DFT results

r2SCAN meta-GGA gives CeGa2 (P6/mmm) a volume of 22.6 Å³/atom.
r²SCAN+rVV10 predicts that MnAl3 (P63/mmc) has a volume of 15.3 Å³/atom.
r2SCAN meta-GGA predicts that Hf3ZrN (Pm) has a volume of 18.7 Å³/atom.
HSE06 hybrid DFT predicts that Ga2AlTe3 (C2/m) has a volume of 33.9 Å³/atom.
r2SCAN meta-GGA gives Sc5Mo2C7 (Cmmm) a volume of 12.6 Å³/atom.
r2SCAN meta-GGA gives Sc3TaN4 (Pm-3m) a volume of 11.0 Å³/atom.
r2SCAN meta-GGA predicts that Mg2GeSiN4 (Pc) has a volume of 11.2 Å³/atom.
r2SCAN meta-GGA gives Ruddlesden-Popper barium orthoplumbate a volume of 17.8 Å³/atom. As measured, Ba2PbO4 (I4/mmm) has a volume of 17.44 Å³/atom (diffraction).
r²SCAN+rVV10 gives Pb5Te6 (C2/m) a volume of 34.5 Å³/atom.
r²SCAN+rVV10 predicts that CuMgInTe3 (I-42d) has a volume of 31.0 Å³/atom.
DFT (PBEsol) predicts that La4ON2 (R-3m) has a volume of 20.5 Å³/atom.
r2SCAN meta-GGA gives Sc4Rh7As6 (Im-3m) a volume of 15.9 Å³/atom.
r²SCAN+U predicts that Mg2VO3 (I4/mmm) has a volume of 9.6 Å³/atom.
r2SCAN meta-GGA gives Ca2RuIrO6 (C2/m) a volume of 11.2 Å³/atom.
r2SCAN meta-GGA predicts that Fe13Pb2 (P-1) has a volume of 13.4 Å³/atom.
r²SCAN+rVV10 gives Tl2ThTe3 (C2/m) a volume of 36.9 Å³/atom.